In experiments on Ag2O (Pn-3m), the volume is 17.50 Å³/atom (diffraction). With r2SCAN, we obtain for anti-CdI2-type disilver oxide a mean atomic volume of 14 A^3/atom.
Calculations on a MgZnHgTe₃(100) slab (No. 44) (4.5 Å thick) with PBEsol yield an ionization potential of 5.3 eV.
With HSE06, we obtain for aluminum orthoniobate (No. 65) a calculated electronic band gap of 2.9 eV.
Calculations on Al₃InN₄ (No. 215) with r2SCAN+D4 yield a mixing energy relative to InN and AlN in the F4̄3m structure of 60.74 meV per atom.
With PBEsol, we obtain for Al substituting for Ge (site 1 of 2) in SnGe2Si3N8 (Pm) (1 in 4) an energy of substitution of -1.1 eV.
In the lab, Al3Ni2 (δ, P-3m1) shows a formation enthalpy of -282.6 kJ/mol, or -0.5858 eV/atom. Calculations on Al₃Ni₂ (No. 166) with PET-OMat-S (machine-learned potential) yield a formation enthalpy of -0.3 eV atom⁻¹.
Calculations on the Cd_{Ga} defect (site 3 of 3) in Ga₃AlAs₂P₂ (No. 1) (site fraction 1/12) with PBE yield a calculated maximum bandgap in the neighbourhood of the Fermi energy of 0.987 eV and a calculated occupied-unoccupied gap of 0.000 eV.
With RPBE, we obtain for a thin (001)-oriented layer of wolfram (~8 Å thick) a work function Φ of 4.2 eV.
Calculations on the (11-20) surface of PtCuAl4 (R-3m) (8.2 Å film) with PBE (remark: doubtful: it includes the strain energy of another functional's geometry) yield a surface energy γ of 1.4 J/m².
With HSE06@PBE, we obtain for a neutral Si vacancy (site 5 of 7) in SnSi7C8 (Pm) (32-atom cell) a calculated occupied-unoccupied gap of 1.194 eV.
Calculations on the In_{Rh} defect in RhPtO₄ (No. 65) (site fraction 1/4) with PET-MAD-S 1.6 (machine-learned potential) yield an energy of substitution of -1.3 eV.
Calculations on BiSbTe₃ (No. 10) with PET-OMat-S+D3(BJ) (machine-learned potential) yield a mean atomic volume of 33 A^3/atom.
Calculations on a CaF2-type nickel disilicide(111) slab (6.2 Å thick) with PBEsol yield a surface energy γ of 1.3 J/m².
Calculations on orthorhombic palladium monogermanide with LDA (VWN) yield a density of electronic states g(E) within roughly 0.4 eV on either side of the Fermi level of 0.271 states/eV per atom.
When CuInS2 (I-42d) is measured, the ionisation energy is 5.05 eV. With PBE+D3(BJ), we obtain for a copper indium disulfide(112̄0) slab (No. 156) (5.9 Å thick) an ionization potential of 5.0 eV.
With PBE, we obtain for a neutral Ge vacancy (site 3 of 3) in a sheet of GeP (36-atom cell) an electron affinity χ of 4.9 eV.